Formula & Symmetry & Case & Functional & Workfunction [eV] & observed \\
\hline
Ru$_{2}$NiSi$_{6}$ & Immm, orthorhombic & (100)-oriented surface, film 7.7 angstroms in thickness & r²SCAN & 4.95 & - \\
SnTiSe$_{4}$ & - & nanosheet & LDA & 6.03 & - \\
rock-salt germanium carbide & - & (001)-oriented surface, film 10.9 angstroms in thickness & revPBE & 4.31 & - \\
NbWSe$_{4}$ & Cm, monoclinic & nanosheet, 1-layer-thick film & PBE+D3(BJ) & 5.32 & - \\
MgZn$_{2}$O$_{3}$ & - & (010) slab, ~15 Å thick ({110} of the parent cubic lattice), outermost Zn replaced by Cu & GGA-PBE & 5.69 & - \\
CoRu & - & (001) film, about 12 Å thick & GGA-PBEsol & 5.15 & - \\
TiNbSi$_{4}$ & F222, orthorhombic & (110)-oriented surface, film 4.1 angstroms in thickness & r²SCAN & 4.12 & - \\
rhombohedral graphite (C) & R-3m & sheet, 2 layers & rev-vdW-DF2 & 4.44 & C (monolayer graphene, P63/mmc): work function 4.62 eV (monolayer, photoemission low kinetic energy cutoff) \\